Simulation summary

Q: What does WC give for a nanosheet of magnesium cadmium chloride MgCdCl4?
A: The computed electronic band gap is 4.31 eV.

Task: estimate the DFT (PBE) result for the calcium bismuth tin oxide CaBi2SnO6 [R-3] (+0.75% isotropic strain within the (0001) plane).
Answer: cell parameter a 6.145 Å, lattice parameter c 14.46 Å, mass per unit volume 7.087 g/cm³, mean nearest-neighbour (NN) spacing 2.176 Å, shortest bond length from O to its first coordination sphere 2.107 Å and distance from oxygen to the furthest atom in its first coordination sphere 2.523 Å

Task: estimate the r2SCAN meta-GGA result for the indium gallium aluminum arsenide InGa3Al2As6 [P3m1] (+1% isotropic strain within the (11-20) plane).
Answer: V/N 24.0 A^3/atom

Q: What does DFT (PBE) give for NaLaAsI [P4/mmm]?
A: The K0 is 38 GPa.

Task: estimate the PBE0 result for GeZrO4 [P-4m2].
Answer: computed smallest direct gap 3.322 eV

Task: estimate the PET-OMat-S (machine-learned potential) result for Pd2GeSi [P21].
Answer: E_form -0.37 eV/atom

Task: estimate the RPBE result for HfV5CN5 [P3m1] (-3.6% biaxial strain in the (0001) plane).
Answer: V/N 9.1 A^3/atom

Task: estimate the r2SCAN meta-GGA result for cubic perovskite calcium manganese oxide (at 2.5 GPa).
Answer: magnetic moment per atom 0.00 μ_B/atom

Task: estimate the DFT (PBE) result for the cadmium mercury beryllium selenide CdHgBe3Se5 [Imm2] (+1.2% strain applied along the [100] axis).
Answer: distance from mercury to the furthest atom in its first coordination sphere 2.671 Å and average transverse strain -0.300 %

Q: What does DFT (PBE) give for the lead tin selenide PbSnSe2 [R-3m] (at 4 GPa)?
A: The V/N is 27.3 A^3/atom.

Task: estimate the DFT (PBE) result for the indium gallium aluminum sulfide In2GaAlS6 [P-6m2].
Answer: conduction-band effective mass 0.10 m0

Task: estimate the DFT (PBEsol) result for Ru3Cu2NiAl6 [Cmmm].
Answer: V/N 12.9 A^3/atom

Task: estimate the SCAN result for the hafnium copper oxide HfCu3O4 [P2/m] (at 1.5 GPa).
Answer: computed electronic band gap 0.36 eV

Q: What does HSE06 hybrid DFT give for BiSb3Se3Te3 [R3m] (+1.6% isotropic strain within the (001) plane) (remark: doubtful: the step to a band edge, which was taken from another method's bands, may not hold here)?
A: The computed electronic band gap is 0.21 eV.

Q: What does MACE-MPA-0 (machine-learned potential) give for the zirconium molybdenum silicide ZrMoSi4 [P2]?
A: The G_Hill is 108.2 GPa, the Hill-averaged Young's modulus is 273.4 GPa, the Poisson's ratio (Voigt–Reuss–Hill average) is 0.264, the polycrystalline P-wave velocity is 7.806 km/s, the speed of sound (shear waves, polycrystal) is 4.421 km/s and the θD from the mean sound velocity is 593.8 K.

Q: What does SevenNet-l3i5 (machine-learned potential) give for NaMgF3 [Pnma] (+4.5% uniaxial strain along [100], other dimensions held)?
A: The strain energy is 8.699 meV per atom and the σ (uniaxial, tension positive) is 5.111 GPa.

Task: estimate the MACE-MPA-0 (machine-learned potential) result for layered lithium cobaltate.
Answer: V/N 8.5 A^3/atom
As measured, it has a volume of 8.06 Å³/atom (diffraction).

Q: What does PET-MAD-S 1.6 (machine-learned potential) give for AgCuHgI4 [P222]?
A: The G_Hill is 6.64 GPa and the Hill-averaged Young's modulus is 17.77 GPa.

Q: What does GFN1-xTB (tight binding) give for rock-salt PbTe [Fm-3m] (+2.4% uniaxial strain along [001], other dimensions held)?
A: The strain energy is 16.07 meV per atom and the σ (uniaxial, tension positive) is 6.819 GPa.

Q: What does DFT (PBEsol) give for intermetallic MoIr [P-3m1]?
A: The E_form is 0.10 eV/atom.

Q: What does DFT-LDA give for intermetallic In3Ga [Cmmm] (at 1 GPa)?
A: The V/N is 22.7 A^3/atom.

Q: What does DFT (PBE) give for the sodium copper gallium sulfide NaCuGaS3 [Imm2] (lattice parameters set to NaCuInS3 values)?
A: The average DOS within approximately ±0.2 eV of the Fermi level is 0.531 states/eV per atom.

Task: estimate the r2SCAN meta-GGA result for A15 triniobium germanide [Pm-3n] (-2% isotropic strain within the (110) plane).
Answer: computed electronic band gap 0.00 eV
In experiments on unstrained Nb3Ge (Pm-3n), the band gap is 0 eV (a metal, no gap).

Task: estimate the HSE06 hybrid DFT result for a nanosheet of MnSb2Se2Te2.
Answer: IP 5.42 eV